SevenNet-0 (machine-learned potential) gives TaTiNb4Si4 [P4/m] (+1% biaxial strain in the (001) plane) a volume of 16.1 Å³/atom.

HSE06 predicts that Ba2H2O2ClBr [P3m1] has a volume of 23.1 Å³/atom.

HSE12 predicts that HfSi3CGe3 [R3m] has a volume of 19.7 Å³/atom.

PBEsol gives KAuICl [Cm] a volume of 44.5 Å³/atom.

Experimentally, unstrained GaAs (F-43m) has a volume of 22.59 Å³/atom (diffraction). SCAN+rVV10 gives gallium arsenide [P42/mnm] (+2.4% biaxial strain in the (001) plane) (remark: doubtful: the cell isn't fully relaxed) a volume of 24.7 Å³/atom.

PET-OMAD-S (machine-learned potential) gives molybdenum dinitride [P63/mmc] (-1.2% uniaxial strain along [11-20]) a volume of 9.2 Å³/atom.

LDA gives PdCoO2 delafossite (at 2.5 GPa) a volume of 9.7 Å³/atom.

r²SCAN predicts that AuIrO2 [P63/mmc] has a volume of 13.2 Å³/atom.

MACE-MPA-0 (machine-learned potential) predicts that Cd2CuInSe4 [Cm] has a volume of 27.8 Å³/atom.

r²SCAN predicts that W2Ir3Zn [P4/mmm] has a volume of 14.5 Å³/atom.

PBEsol predicts that La4PAsSb2 [P2/m] (-0.5% uniaxial strain along [001]) has a volume of 30.4 Å³/atom.

AM05 predicts that TiAgCu [I4mm] has a volume of 14.7 Å³/atom.

PBEsol gives BaLa2Ga3 [P4/mmm] a volume of 27.5 Å³/atom.

r²SCAN gives Cd2Sn2ZnSe5 [R3m] a volume of 30.2 Å³/atom.

r2SCAN+D3(BJ)-ATM predicts that NaAlP2S6 [C2] has a volume of 20.8 Å³/atom.

PBEsol predicts that Cd3PClI2 [Pm] has a volume of 33.0 Å³/atom.

In experiments on BaTe (Fm-3m) at ambient pressure, the volume is 42.62 Å³/atom (diffraction). PET-OMAD-S+D3(BJ) (machine-learned potential) predicts that rock-salt BaTe [Fm-3m] (at 0.5 GPa) has a volume of 39.4 Å³/atom.

r²SCAN predicts that CdZn4Te5 [I-4m2] has a volume of 29.8 Å³/atom.

When unstrained BaZnO2 (P3121) is measured, the volume is 17.00 Å³/atom (diffraction). rigid-ion Morse (force field) gives BaZnO2 [Cmcm] (-1.5% biaxial strain in the (001) plane) a volume of 15.2 Å³/atom.

PBEsol predicts that ScHf3Ta2 [P-62m] has a volume of 20.4 Å³/atom.

SOGGA predicts that SrAgBr6 [P-1] has a volume of 33.9 Å³/atom.

Experimentally, Pd3Sn (Pm-3m) has a volume of 15.71 Å³/atom (diffraction). LDA gives Cu3Au-type Pd3Sn a volume of 15.3 Å³/atom.

vdW-DF3-opt1 gives ZrVNbN3 [P3m1] a volume of 10.4 Å³/atom.

r2SCAN+rVV10 gives VWS2Te2 [P-6m2] a volume of 21.5 Å³/atom.